Simulation summary

compound, symmetry, system, functional, remark, result, observed
Cr2Se3, R-3, "+2.25% [0001] uniaxial strain, lateral dimensions fixed", PBEsol, -, mean distance to the nearest neighbour 2.495 Å; shortest distance from Se to its first shell of neighbours 2.493 Å; longest distance from Se to its first shell of neighbours 2.505 Å, -
LuScSi2O7, C2, +1.2% isotropic strain within the (100) plane, PBE, -, mean electron mass 2.38 electron masses, -
NiPS3, C2/m, +0.5% isotropic strain within the (001) plane, rev-vdW-DF2, -, net moment 0.00 μB per atom, -
RuNiGe2, P21, -, AM05, -, density of states at the Fermi level 0.148 states/eV per atom, -
Cs2Rb2Cl3Br, P4mm, -0.8% isotropic strain within the (100) plane, B3LYP, -, calculated band gap 6.18 eV, -
YAl2Si2, P-3m1, -, r2SCAN+rVV10, -, calculated band gap 0.00 eV, "band gap 0 eV (CaAl2Si2 type, a metal, no gap)"
B2 TiCu, Pm-3m, -, PBEsol, -, density of states within about 0.2 eV of the Fermi level 0.897 states/eV per atom; mean Fermi velocity 2.848 10⁵ m/s; spin polarisation near the Fermi level 0.69 %; largest spin moment on one atom 0.580 μB; energy relative to the P-6m2 structure -147.8 meV/atom, -
Zr2WSiO8, R3m, -, WC, "doubtful: the average over energy may be far from the value at the Fermi level itself, and can even change the other way", density of states within about 0.4 eV of the Fermi level 0.326 states/eV per atom, -
Be5S4Te, I-4m2, -, PET-MAD-S 1.6 (machine-learned potential), -, elastic constant C44 72.99 GPa; Poisson's ratio (Hill average) 0.237; longitudinal speed of sound in a polycrystal 7.172 km/s; transverse speed of sound in a polycrystal 4.209 km/s; elastic Debye temperature 552.6 K, -
Sr2TaSnO6, P4/mmm, -, MACE-MPA-0 (machine-learned potential), -, bulk modulus 93 GPa, -
wurtzite MgO, -, -, HSE06@PBE, -, calculated smallest direct gap 4.990 eV, "MgO (rock-salt, Fm-3m): band gap 7.8 eV (approximate)"
InSbSe2Te, R3m, -, HSE03, -, calculated band gap 0.52 eV, -
ZrO2, P42/nmc, +0.5% uniaxial strain along [110], rigid-ion Morse (force field), doubtful; without LO-TO splitting, top optical phonon 912 cm⁻¹, "unstrained ZrO2 (tetragonal, P42/nmc): highest zone-centre phonon 648 cm⁻¹ (powder, Raman spectroscopy)"
Y2BiO2, I4/mmm, +0.75% isotropic strain within the (001) plane, PBEsol, -, lattice constant a 3.866 Å; lattice constant c 13.28 Å; density 7.006 g/cm³; mean distance to the nearest neighbour 2.479 Å; shortest distance from Y to its first shell of neighbours 2.215 Å; longest distance from Y to its first shell of neighbours 2.215 Å, "unstrained Y2BiO2 (ThCr2Si2 type, I4/mmm): a = 3.873, c = 13.186 Å (polycrystal, reduced with Y, 75 mol% purity, powder XRD Rietveld)"
FeAl, Pm-3m, -1.2% biaxial strain in the (001) plane, MEAM (force field), without LO-TO splitting, top optical phonon 234 cm⁻¹, -
Mn3Ni3SbP2, P-6, -, r2SCAN, -, net moment 1.16 μB per atom, -